Computed values

Task: estimate the evGW0@r²SCAN result for InGa2BP4 [R3m] (+1% biaxial strain in the (0001) plane).
Answer: calculated minimum direct band gap 0.920 eV

Task: estimate the PBEsol result for ordered AlP₀.₄As₀.₆ [No. 119].
Answer: calculated minimum direct band gap 1.415 eV

Q: What does HSE06 give for Al₄NAs₂Bi [No. 82]?
A: The calculated minimum direct band gap is 0.486 eV.

Q: What does PBEsol give for FeAs₂ [No. 58]?
A: The calculated minimum direct band gap is 0.470 eV.

Task: estimate the evGW0@r²SCAN result for Cu2CdSiSeTe3 [Cm] (-1% uniaxial strain along [100]).
Answer: calculated minimum direct band gap 0.953 eV

Q: What does MS2 give for ordered CdS₀.₇₅Se₀.₂₅ [No. 139] (-1% uniaxial strain along [100])?
A: The calculated minimum direct band gap is 1.182 eV.

Q: What does HISS give for Ca₄NBiTe [No. 63]?
A: The calculated minimum direct band gap is 2.046 eV.

Task: estimate the r²SCAN50 result for Ca₂CN₂O [No. 166].
Answer: calculated minimum direct band gap 8.452 eV

Q: What does r²SCAN+D3(BJ) give for Cd₃Zn₃Se₂Te₄ [No. 8]?
A: The calculated minimum direct band gap is 0.819 eV.

Task: estimate the LDA result for Ge₂N₂O [No. 36] (-2% uniaxial strain along [010]).
Answer: calculated minimum direct band gap 3.097 eV

Q: What does PBEsol+D3 give for Cs₂CdSnBr₆ [No. 225]?
A: The calculated minimum direct band gap is 1.869 eV.

Task: estimate the HSE06+D3(BJ) result for epsilon-InSe.
Answer: calculated minimum direct band gap 1.165 eV
Experimentally, it has a band gap of 1.31 eV (4 K, near-band-edge photoluminescence peak).

Q: What does LC-ωPBE give for cubic Ca₂Ge?
A: The calculated minimum direct band gap is 5.090 eV.

Q: What does PBEsol give for NaScTe2 [P-3m1]?
A: The calculated minimum direct band gap is 1.074 eV.

Task: estimate the HSE06 result for Sr₂Ca₂Pb₂P₂BiSb [No. 8].
Answer: calculated minimum direct band gap 0.874 eV

Q: What does HSE03 give for Al6P5As [P3m1]?
A: The calculated minimum direct band gap is 2.829 eV.